First-principles data

We ran LDA on Co3 Ge1 Ni5 Si3 (Pm) (+3.38% shear, axes [001] and [100]) and found that its DOS near E$_F$ (about ±0.4 eV) is 0.602 states/eV per atom, its strain energy E$_s$ is 2.619 meV/atom and its shear component of the stress tensor is 2.420 GPa.
We ran GGA-PBEsol on HfTa (Cmmm) and found that its mean atomic volume is 19.2 Å3/atom.
When IrTe$_2$ (iridium telluride) (C2/m) (biaxially strained by +2% in the (001) plane, cell otherwise fixed) is calculated with PET-MAD-S 1.6 (machine-learned potential), the strain energy E$_s$ is 13.30 meV/atom and the mean in-plane stress (negative in compression) is 4.180 GPa.
When a two-dimensional (2D) nanosheet of PtSe$_2$ (platinum selenide) (+1.5% equibiaxial in-plane strain) is calculated with PBEsol+SOC, the VBM depth below vacuum is 5.64 eV.
When AuGaTe$_2$ (gold gallium telluride) (P3m1) (biaxially strained by +2% in the (0001) plane, cell otherwise fixed) is calculated with LDA, the DOS near E$_F$ (about ±0.2 eV) is 0.346 states/eV per atom, the strain energy E$_s$ is 8.542 meV/atom and the mean in-plane stress (negative in compression) is 2.348 GPa.
When hcp Rh (P63/mmc) is calculated with TPSS (remark: doubtful), the mean magnitude of the group velocity on the Fermi surface is 3.657 10⁵ m/s.
We ran PBE+D3(BJ) on ordered W$_{0.75}$Mo$_{0.25}$SeTe (Pmm2) ((010) biaxial strain, ε = +3%) and found that its lattice constant a is 3.496 Å, its b-axis lattice constant is 13.21 Å, its c-axis length is 6.040 Å, its density is 8.772 g/cm^3, its nearest-neighbor distance averaged over all atoms is 2.612 Å and its shortest Mo nearest-neighbour distance is 2.567 Å.
When Sc$_2$Se$_3$ (scandium selenide) (Pnma) ((100) biaxial strain, ε = -2%) is calculated with revTPSS, the calculated energy gap is 0.23 eV. In experiments on unstrained Sc2Se3 (Fddd), the band gap is 2.13 eV.
When Al1 B5 N6 (P$\bar{6}$2m) is calculated with PBE+D3(BJ), the electron effective mass m* is 1.01 m0.
We ran PBE+D3(BJ) on Sb2 Te3 (R$\bar{3}$m) and found that its Hill-averaged shear modulus G$_H$ is 25.96 GPa, its Young's modulus E in the Hill approximation is 64.35 GPa, its C11 is 81.66 GPa, its C12 is 20.12 GPa, its C13 is 28.90 GPa and its C33 is 54.51 GPa. Experimentally, Sb2 Te3 (R-3m) has a shear modulus of 18 GPa (polycrystal, 300 K, resonant ultrasound) and a Young's modulus of 45 GPa (polycrystal, 300 K, resonant ultrasound).
When tetragonal PbO is calculated with HSE06@PBE, the calculated energy gap is 2.03 eV. Experiment gives it a band gap of 1.9 eV (tetragonal, indirect).
When CuAu-I Ga$_{0.5}$Al$_{0.5}$As (+3% uniaxial deformation along [100]) is calculated with LDA, the reciprocal of the direction-averaged inverse hole effective mass is 0.154 m0, the strain energy E$_s$ is 6.755 meV/atom and the stress along the uniaxial loading direction (positive for tension) is 3.210 GPa.